First-principles data

formula  space group  system  functional  remark  result  measured
tetragonal La2Sc2In2O  #139  neutral hydrogen in an interstitial position, 35-atom cell  HSE06  -  average DOS within approximately ±0.4 eV of the Fermi level 0.295 states/eV per atom  -
layered LiRhO2  #166  neutral rhodium vacancy, 28-atom cell  HSE06  -  average outward displacement of the defect's nearest neighbors 0.187 Å; maximum change in position of a host atom 0.207 Å  -
stannite CuZn2GaS4  -  bromine-for-sulfur substitution, 12.5% Br  LDA  -  calculated largest eigenvalue gap in the neighborhood of the Fermi level 0.803 eV; calculated energy gap between occupied and unoccupied states 0.000 eV  -
tetragonal Ag10FeCu5  #99  middle pair  PBEsol  doubtful  pair association energy (negative favors association) -0.041 eV  -
tetragonal BaFeRhAs2(1 0 0) surface  #119  4.0 Å film  SevenNet-0 (machine-learned potential)  -  surface energy 0.89 J/m²  -
orthorhombic VPd6Cu5(0 1 0) surface  #65  5.8 Å film  HSE06  -  E_vac − EF 4.46 eV  -
orthorhombic Ti2PtAl3  #74  -  r2SCAN  -  average DOS within approximately ±0.4 eV of the Fermi level 0.571 states/eV per atom  -
orthorhombic GaAl4N5  #44  -  RS-DDH  -  calculated band gap Eg 4.83 eV  -
α-NiMoO4  C2/m  Zr substituting for Mo (site 2 of 2), 1 in 4  r2SCAN  -  ΔE_sub -0.73 eV  -
tetragonal MgZrPd2(1 1 0) surface  #123  4.5 Å film  PET-OMAD-S (machine-learned potential)  -  surface energy 1.25 J/m²  -
orthorhombic InAl3As2P2  #25  -  r2SCAN  -  calculated band gap Eg 1.41 eV  -
La2Ti2SiO9  C2/m  Mn substituting for Ti (site 1 of 2), 1 in 4  PBEsol  -  calculated largest eigenvalue gap in the neighborhood of the Fermi level 1.727 eV; calculated energy gap between occupied and unoccupied states 1.727 eV  -
orthorhombic Au3In3Sn2  #25  -  PBEsol  -  heat of formation -0.04 eV per atom  -
hexagonal LuAgSn(10-10) surface  #186  8.0 Å film  SOGGA  -  average DOS within approximately ±0.2 eV of the Fermi level 0.606 states/eV per atom  -
HfS2  Fd-3m  (001) surface, 10.2 Å film  LDA  -  calculated band gap Eg 0.70 eV  HfS2 (P-3m1): band gap = 2.06 eV (an indirect gap, at 20 K, by optical transmittance and thermoreflectance, on a single crystal)
W3VSe8  P-6m2  -  PBEsol+DMFT  -  largest paramagnetic-state d-shell local moment at long times 0.611 Bohr magnetons; maximum instantaneous local moment of a d shell 1.898 Bohr magnetons  -
tetragonal Ti4RhAg(1 1 0) surface  #123  6.4 Å film  r2SCAN+rVV10  -  surface energy 2.38 J/m²  -
rhombohedral La2YSc(11-20) surface  #160  5.3 Å film  SevenNet-0 (machine-learned potential)  -  surface energy 0.52 J/m²  -
Ta5NbS8  Pm  -  r2SCAN  -  heat of formation -1.17 eV per atom  -
tetragonal Hf3TiPd2  #99  neutral palladium vacancy (8-fold site), 24-atom cell  r2SCAN+SOC  -  average DOS within approximately ±0.4 eV of the Fermi level 0.735 states/eV per atom  -
monoclinic ScMoO4F(0 0 1) surface  #12  14.8 Å film  LDA  -  conduction band minimum below the vacuum level 5.46 eV  -
orthorhombic MoCoNi2Si5  #44  -  r2SCAN+rVV10  doubtful: it includes the strain energy of another functional's geometry  heat of formation -0.29 eV per atom  -
orthorhombic CaAgAu3P2  #38  -  PET-MAD-S 1.6 (machine-learned potential)  doubtful: the cell and its end members may not have kept one structure  energy relative to the composition-weighted average of CaAg4P2 and CaAu4P2 in their P42/mnm forms -10.72 meV per atom  -
tetragonal Na5CuN2  #139  -  r2SCAN  -  volume 23.0 Å³/atom  -
CoSb2O3Br2  -  sulfur-for-oxygen substitution (site 2 of 2) in a sheet, 1 in 12  N12-SX  not the ground state  calculated largest eigenvalue gap in the neighborhood of the Fermi level 3.548 eV; calculated energy gap between occupied and unoccupied states 3.548 eV; total spin moment ms of the cell 12 Bohr magnetons; maximum local spin moment 2.641 Bohr magnetons  -
cubic lithium hexahydridoplatinate(IV)  #225  iron-for-platinum substitution, 1 in 8  PBEsol  -  calculated largest eigenvalue gap in the neighborhood of the Fermi level 1.659 eV; calculated energy gap between occupied and unoccupied states 0.000 eV  -
Ti2TaNb8  -  (001) film, about 12 Å thick (on the ordered crystal's own axes), with V for the outermost Nb  r2SCAN  -  average DOS within approximately ±0.2 eV of the Fermi level 1.247 states/eV per atom; spin polarization P close to the Fermi level 4.33 %; maximum local spin moment 2.437 Bohr magnetons  -
SnS2  Fd-3m  Si substituting for Sn, 12.5% Si  LDA  -  calculated largest eigenvalue gap in the neighborhood of the Fermi level 0.875 eV; calculated energy gap between occupied and unoccupied states 0.875 eV  undoped SnS2 (berndtite, P-3m1): band gap = 2.1 eV
triclinic Ti2Mo8Ge3Si3  #1  neutral silicon vacancy (site 2 of 2), 32-atom cell, from the pure elements  r2SCAN  -  formation energy E_f 3.21 eV  -
rhombohedral GaB4P5  #160  aluminum-for-gallium substitution, 1 in 4  GFN1-xTB (tight binding)  -  average DOS within approximately ±0.4 eV of the Fermi level 0.018 states/eV per atom  -
cubic HfNiPdSn  #216  -  RPA@r2SCAN  -  energy relative to the composition-weighted average of HfPd2Sn and HfNi2Sn in their Fm-3m forms 32.57 meV per atom  -
monoclinic Mn2NiPd9Ga2  #8  close pair  PBEsol  -  average DOS within approximately ±0.4 eV of the Fermi level 0.859 states/eV per atom; spin polarization P close to the Fermi level 3.72 %; maximum local spin moment 3.798 Bohr magnetons  -